Computed values

In the lab, Mo2C (Pbcn) shows an electron–phonon coupling constant of 0.51 (polycrystal, by McMillan's formula, inverted McMillan formula). In the lab, Mo2C (hexagonal, P63/mmc) shows a resistivity of 41 μΩ cm (single crystal, along c, approximate, annealed at 2200 C for 4 h). In the lab, Mo2C (phase not stated) shows a resistivity of 71 μΩ cm. When trigonal dimolybdenum carbide (P-3m1, No. 164) is calculated with r²SCAN, the ρph(300 K) in the ab plane is 15.25 μΩ·cm, the phonon-limited resistivity along the c axis at 300 K is 9.050 μΩ·cm, the electron-phonon coupling strength λ is 0.493 and the conduction-electron mean free path at 300 K is 6.465 nm.
When CuAg2Sn (C2/m) is calculated with AM05, the density of states N(E) averaged over approximately EF ± 0.4 eV is 0.303 states/eV per atom.
We ran HISS on V3GaO6 (R3) and found that its V/N is 10 Å^3/atom.
We ran r²SCAN on monoclinic Au1 Ca1 Ga1 In1 (C2/m, No. 12) (under 3 GPa) and found that its density of states N(E) averaged over approximately EF ± 0.2 eV is 0.286 states/eV per atom.
In experiments on Mg2Si (Fm-3m), the smallest direct gap is 2.17 eV (roughly, at 77 K, by reflectivity). When beta-magnesium silicide is calculated with HSE12, the theoretical min. direct gap is 2.791 eV.
We ran PET-OMat-S (machine-learned potential) on tetragonal Cu8 Ga1 (I4/mmm, No. 139) and found that its G_VRH is 45.25 GPa, its aggregate Young's modulus Y (VRH) is 122.0 GPa, its elastic stiffness constant C11 is 214.7 GPa, its elastic stiffness constant C12 is 71.78 GPa, its elastic stiffness constant C13 is 117.4 GPa and its elastic stiffness constant C33 is 165.9 GPa.
We ran r²SCAN on hexagonal Pd1 S2 Ti1 (P-6m2, No. 187) and found that its density of states N(E) averaged over approximately EF ± 0.2 eV is 0.870 states/eV per atom, its avg. Fermi velocity vF is 2.277 10⁵ m/s, its direction-averaged ωp is 3.093 eV, its unscreened plasma energy in the basal plane is 2.632 eV, its free-carrier plasma energy in the c direction is 3.853 eV and its bulk resistivity × MFP, directional mean is 15.33 10⁻¹⁶ Ω m².
We ran PBEsol on orthorhombic Ba1 Pb3 Te4 (Cmmm, No. 65) and found that its bulk modulus is 41 GPa.
We ran PBEsol+D3(BJ) on wurtzite magnesium telluride (P63mc, No. 186) (-1.5% biaxial strain parallel to (0001)) and found that its strain energy Es is 2.739 meV atom⁻¹ and its direction-averaged in-plane stress σip (positive for tension) is -0.912 GPa.
We ran PET-OMat-S (machine-learned potential) on trigonal P1 Se2 Y3 (P-3m1, No. 164) and found that its lowest zone-centre optic mode frequency (negative when imaginary) is 93.76 cm^-1.
We ran PBEsol on cubic Ge1 Hf1 (Fm-3m, No. 225) and found that its bulk modulus is 127 GPa.
When monoclinic In4 La4 S1 Se1 (C2/m, No. 12) is calculated with rev-vdW-DF2, the density of states N(E) averaged over approximately EF ± 0.2 eV is 0.334 states/eV per atom.
We ran r²SCAN on orthorhombic B2 Nb1 Ta1 (Pmc21, No. 26) and found that its V/N is 11 Å^3/atom.
When rhombohedral As1 In7 N2 P4 (R3m, No. 160) (-2.25% uniaxial deformation along [11-20]) is calculated with PBEsol (remark: without LO-TO splitting), the highest-frequency Γ mode without LO–TO splitting is 503 cm^-1.
We ran MACE-MPA-0 (machine-learned potential) on β-molybdenum monoboride (Cmcm, No. 63) (+1.6% biaxial strain parallel to (001)) and found that its lowest zone-centre optic mode frequency (negative when imaginary) is 151.4 cm^-1.
When β-Co2As2O7 (C2/m) is calculated with HSE06, the length of lattice vector a is 6.577 Å, the unit-cell parameter b is 8.551 Å, the cell length c is 4.793 Å, the ρ is 4.791 g/cm³, the average nearest-neighbour interatomic distance is 1.749 Å and the interaxial angle β in the conventional cell is 102.5 °.
When Al5P2As2Sb (I-4m2) is calculated with GFN1-xTB (tight binding), the V/N is 22 Å^3/atom.
When cubic Cu1 Mn1 Pt1 Sc1 (F-43m, No. 216) is calculated with r²SCAN, the lowest zone-centre optic mode frequency (negative when imaginary) is 93.26 cm^-1.
When tetragonal Hg1 K1 Li1 S2 (I-4m2, No. 119) is calculated with HSE06, the V/N is 24 Å^3/atom.
We ran HSE06 on tetragonal Cu2 Ir1 Zn1 (I4/mmm, No. 139) (with the lattice vectors of IrRh2Zn) and found that its density of states N(E) averaged over approximately EF ± 0.2 eV is 0.403 states/eV per atom and its avg. Fermi velocity vF is 5.940 10⁵ m/s.
We ran HSE06 on monoclinic As1 Cd2 P3 Sn2 (C2, No. 5) and found that its theoretical energy band gap is 0.9 eV.
We ran r2SCANh on cubic Mg3 Mn1 O4 (Pm-3m, No. 221) and found that its V/N is 10 Å^3/atom.
When Cd6Zn2SSe7 (P3m1) (+4.5% biaxial strain in the (0001) plane, other dimensions held) is calculated with HSE06, the theoretical min. direct gap is 1.460 eV, the strain energy Es is 37.02 meV atom⁻¹ and the direction-averaged in-plane stress σip (positive for tension) is 4.420 GPa.
When zinc blende beryllium telluride ([110]–[001] shear strain: +0.75%) is calculated with PBEsol, the lowest zone-centre optic mode frequency (negative when imaginary) is 470.0 cm^-1.